At the optB88-vdW level, the lanthanum lutetium vanadium oxide LaLuV$_2$O$_8$ (I$\bar{4}$m2) (remark: doubtful) shows a hole effective mass (harmonic mean over directions) of 4.275 m_0. According to r2SCAN+D3(BJ), the hafnium selenide Hf$_3$Se$_2$ (I4/mmm) (under uniaxial strain of +1.5% in the [110] direction) (remark: without LO-TO splitting) has a highest optical phonon frequency at Γ of 202 cm-1. At the SevenNet-0 (machine-learned potential) level, Ir3Ga2Al (P4/mmm) shows a lowest q = 0 optical phonon frequency ν$_{opt}$ (minus sign if imaginary) of 41.12 cm-1. According to HSE06, the beryllium selenide BeSe (P4$_2$/mnm) (under uniaxial strain of +2% in the [001] direction) has a V/N of 18 A^3/atom. At the r2SCAN+SOC level, LaRuGeSi$_2$ (Fmm2) shows a density of states within about 0.4 eV of the Fermi energy of 0.364 states/eV per atom. At the HSE06 level, the yttrium thallium selenide YTlSe$_2$ (P6$_3$/mmc) (+2% (0001) biaxial strain, out-of-plane dimension fixed) shows a computed VBM–CBM gap of 1.8 eV. At the r2SCAN-L level, the iron silicide FeSi$_2$ (Fm$\bar{3}$m) ((111) in-plane biaxial strain of -1%) shows a V/N of 13 A^3/atom. Experiment gives unstrained FeSi2 (P4/mmm) a volume of 12.88 Å³/atom (diffraction). At the r2SCAN level, the cesium zinc indium chloride CsZnInCl$_6$ (P312) shows an E$_{form}$ of -1.6 eV atom⁻¹. According to HSE06, the calcium cobalt gold germanide CaCoAuGe$_2$ (F222) has a total magnetic moment per atom of 0.4 μB per atom. According to r2SCAN, intermetallic CaRhNiSn$_2$ (I$\bar{4}$m2) has a V/N of 21 A^3/atom. According to TM, Y$_2$SbTe (P4/mmm) has a density of states within about 0.2 eV of the Fermi energy of 0.371 states/eV per atom, a Fermi velocity averaged over the Fermi surface of 7.285 10⁵ m/s, a direction-averaged Drude plasma frequency of 4.407 eV, a Drude plasma frequency for light polarized in the basal plane of 4.388 eV, an unscreened plasma frequency along c of 4.447 eV and a ρ × λ (directional average) of 19.58 10⁻¹⁶ Ω m². At the HSE06 level, Pb2Zn5S5Te2 (R3m) shows a V/N of 26 A^3/atom. According to r2SCAN, Al$_4$P$_3$As (R3m) (under 6 GPa) has a lattice parameter a of 3.827 Å, a c of 37.50 Å, a D$_{calc}$ of 2.889 g/cm^3, an avg. NN distance r$_{NN}$ of 2.331 Å, a shortest As nearest-neighbour distance of 2.372 Å and a longest As bond length in the first coordination shell of 2.399 Å. According to r2SCAN, the barium cadmium oxide BaCdO$_2$ (Pnma) has a lowest q = 0 optical phonon frequency ν$_{opt}$ (minus sign if imaginary) of 50.57 cm-1, a ⟨ε$_∞$⟩ of 4.651 and a polarization-averaged long-wavelength refractive index of 2.157. According to PBEsol, BeCdSn$_2$SbAs$_3$ (Cm) ((001) in-plane biaxial strain of -3.6%) has a V/N of 25 A^3/atom. At the r2SCAN level, intermetallic LiTiPdGa (F$\bar{4}$3m) shows a conduction-band effective mass of 2.39 m_0. According to GAM, intermetallic V$_2$Sn (I4/mmm) ((100) in-plane biaxial strain of -2%) has a density of states within about 0.2 eV of the Fermi energy of 0.709 states/eV per atom, a Fermi velocity averaged over the Fermi surface of 3.224 10⁵ m/s, an energy difference ΔE with respect to the unstrained lattice of 11.30 meV/atom and an average in-plane stress (tensile positive) of -5.425 GPa. According to PET-OMat-S (machine-learned potential), half-Heusler HfPtGe (F$\bar{4}$3m) has a V/N of 20 A^3/atom. According to LDA, Ca3InO (Pm-3m) has a V/N of 22 A^3/atom. According to r2SCAN+rVV10, RuPt3 (Pmmm) has a V/N of 15 A^3/atom. At the DD-r2SCANH level, the cesium iodide CsI$_2$ (C2/m) ((100) in-plane biaxial strain of +2%) shows a computed smallest valence-to-conduction band gap at the same k-point of 3.354 eV. At the PBEsol level, the strontium calcium nitride SrCa$_2$N$_2$ (P$\bar{3}$m1) shows a stiffness matrix element C13 of 52.70 GPa, a stiffness matrix element C33 of 74.39 GPa, a stiffness matrix element C44 of 49.40 GPa, a Poisson's ratio ν$_H$ in the Hill approximation of 0.308, a longitudinal wave speed c$_L$ in a polycrystal of 5.521 km/s and a transverse elastic wave velocity in the polycrystal of 2.906 km/s. At the HSE06 level, MgYCu2 (Fm-3m) shows a V/N of 19 A^3/atom. According to optB88-vdW, the lithium gold hydride LiAuH$_2$ (R$\bar{3}$m) has a conduction-band effective mass of 0.11 m_0.